Computed values

PbHfO3 (Pbam), -0.5% uniaxial strain along [010]
functional: HSE06@PBE
calculated minimum direct energy gap: 3.773 eV
measured: unstrained PbHfO3 (perovskite, Pbam): band gap 3.4 eV (optical measurement)

La2O3 (P6/mmm), started as P321
functional: PBE
softest optical mode frequency at q = 0 (negative if unstable): 61.67 cm^-1
orientationally averaged electronic relative permittivity ε_r,∞: 3.673
measured: La2O3 (P-3m1): electronic permittivity 4 (from refractive index squared)

ZnSnPAs (I212121), -1% biaxial strain in the (001) plane
functional: PET-MAD-S 1.6 (machine-learned potential)
strain energy E_s: 1.264 meV per atom
half-trace of the in-plane stress tensor (compression negative): -0.897 GPa

WZrSi2 (Pmc21)
functional: PBEsol
remark: doubtful: it relaxed to a cell whose proportions differ from the given one's by over 8%
formation energy from the elements: -0.43 eV/atom

MoSe2, sheet, +1% uniaxial strain along a shortest lattice vector, other dimensions held
functional: PBEsol
ionization energy: 5.38 eV

Zr2HfSe6, nanosheet
functional: HSE06
CBM depth below vacuum: 4.89 eV

ordered CdSe0.75Te0.25 (Cm, monoclinic), [010]–[100] shear strain: +3.38%
functional: r2SCAN
⟨d_NN⟩: 2.676 Å
minimum first-shell distance around Cd: 2.646 Å
distance from cadmium to the furthest atom in its first coordination sphere: 2.827 Å

BaSrHfTiO6 (Pmmm), +2% biaxial strain in the (100) plane
functional: PET-OMAD-S (machine-learned potential)
strain energy E_s: 11.22 meV per atom
half-trace of the in-plane stress tensor (compression negative): 6.608 GPa

RuLaSr2O6 (R-3, rhombohedral), +3% biaxial strain in (11-20), no Poisson relaxation
functional: PBE0@PBE
largest atomic spin magnetic moment: 2.033 Bohr magnetons

Ti2PbBaO6 (Amm2, orthorhombic)
functional: HSE06
calculated energy band gap: 3.51 eV

WSSe (P-6m2, hexagonal), -3% biaxial strain in (0001), no Poisson relaxation
functional: SCAN
effective mass of electrons: 0.38 mₑ

oxygen (O) (P3221, trigonal)
functional: r2SCAN+D3(BJ)
remark: doubtful
effective mass of electrons: 3.05 mₑ

YCa (Pm-3m, cubic), under uniaxial strain of -3% in the [110] direction
functional: PBEsol
average DOS within approximately ±0.2 eV of the Fermi level: 1.713 states/eV per atom
avg. Fermi velocity v_F: 2.309 10⁵ m/s

cubic SrTiO3 (Pm-3m)
functional: SCAN
calculated minimum direct energy gap: 2.605 eV
measured: smallest direct gap 3.75 eV (perovskite, ellipsometry)

Co3Ru3MoTa (Pm, monoclinic)
functional: SevenNet-l3i5 (machine-learned potential)
formation energy from the elements: -0.13 eV/atom

ordered PbHf0.5Zr0.5O3 (P4/mmm, tetragonal)
functional: r2SCAN
formation energy from the elements: -2.69 eV/atom

Hf5C2N3 (R-3m, rhombohedral), +1.2% biaxial strain parallel to (0001)
functional: MACE-MPA-0 (machine-learned potential)
volume per atom: 12.1 Å^3/atom

ilmenite lithium niobate
functional: HSE06@PBE
calculated energy band gap: 5.85 eV
measured: LiNbO3 (trigonal, R3c): band gap 4.2 eV (single crystal)

magnesium metasilicate (MgSiO3) (C2/m, monoclinic), +1% biaxial strain parallel to (001)
functional: PBEsol
a: 10.80 Å
lattice constant b: 2.829 Å
cell length c: 6.291 Å
density ρ: 3.596 g cm⁻³
⟨d_NN⟩: 1.779 Å
minimum first-shell distance around Si: 1.627 Å
measured: unstrained MgSiO3 (enstatite, Pbca): density 3.19 g/cm³ (initial density before shock)

ordered HgS0.25Se0.25Te0.5 (Pm, monoclinic), P = 1.5 GPa
functional: Stillinger-Weber (force field)
volume per atom: 29.1 Å^3/atom

InAl3PAs3 (Pm)
functional: LDA
formation energy from the elements: -0.41 eV/atom

lanthanum lutetium oxide (LaLuO3) (P3m1, trigonal), -2.4% biaxial strain in (0001), no Poisson relaxation
functional: PBE
strain energy E_s: 20.11 meV per atom
half-trace of the in-plane stress tensor (compression negative): -9.389 GPa

ordered Sn0.5Ge0.25Si0.25O2 (C2/m, monoclinic)
functional: r2SCAN
a: 9.052 Å
lattice constant b: 6.003 Å
cell length c: 4.546 Å
density ρ: 6.269 g cm⁻³
⟨d_NN⟩: 1.858 Å
angle β between the conventional lattice vectors a and c: 91.17 °

InScTe3 (P3m1, trigonal)
functional: PBE+D3(BJ)
remark: without LO-TO splitting
top zone-centre optical mode: 288 cm^-1

HoCoCd2Ga3 (P-4m2), +1.5% biaxial strain in the (001) plane
functional: MACE-MPA-0 (machine-learned potential)
strain energy E_s: 3.040 meV per atom
half-trace of the in-plane stress tensor (compression negative): 1.620 GPa

Ni3PtSi4 (Pm, monoclinic), +1.5% biaxial strain parallel to (001)
functional: PBEsol
distance from nickel to the furthest atom in its first coordination sphere: 2.770 Å
out-of-plane strain normal to (001): -1.476 %

Co2PdB (Pnma, orthorhombic), cell parameters taken from FeCo2B
functional: SCAN
calculated energy band gap: 0.00 eV

ordered MgCl1.5Br0.5 (P3m1, trigonal)
functional: PBE+D3(BJ)
elastic modulus C13: 6.72 GPa
elastic modulus C33: 21.97 GPa
elastic modulus C44: 4.96 GPa

zinc silicon nitride (ZnSiN2) (R3m, rhombohedral), -0.8% biaxial strain parallel to (0001)
functional: PET-OMAD-S (machine-learned potential)
softest optical mode frequency at q = 0 (negative if unstable): 162.6 cm^-1

TiSnMn2O6 (R3, rhombohedral)
functional: SevenNet-l3i5 (machine-learned potential)
softest optical mode frequency at q = 0 (negative if unstable): 131.4 cm^-1

MgAgAl2 (P-6m2), at 6 GPa
functional: PBE
density ρ: 3.669 g cm⁻³
⟨d_NN⟩: 2.496 Å
average nearest-neighbor distance at the 2-coordinate Al site: 2.384 Å

ordered MoSe1.5Te0.5 (P3m1, trigonal), under uniaxial strain of -2.4% in the [11-20] direction
functional: PBE+D3(BJ)
strain energy E_s: 6.698 meV per atom
axial stress under uniaxial loading (tensile positive): -4.340 GPa